Simulation summary

At the optPBE-vdW level, Ni8Cu2Au [C2/m, #12] shows a total magnetic moment per atom of 0.35 Bohr magnetons per atom. At the r2SCAN+D3(BJ)-ATM level, the CsOsNO3 (010) surface [Pnma, #62] (film thickness 7.3 Å) shows an ionization potential (IP) of 7.31 eV. At the HSEsol level, the Ca2Zn3 (100) surface [Immm, #71] (film thickness 8.8 Å) (remark: doubtful: it includes the strain energy of another functional's geometry) shows a surface energy of 0.89 J/m^2. Experimentally, Ca3SiO (Pnma) has a band gap of 0.87 eV (powder, diffuse reflectance). At the PBE0 level, cubic inverse perovskite Ca3SiO shows a calculated energy gap of 1.08 eV.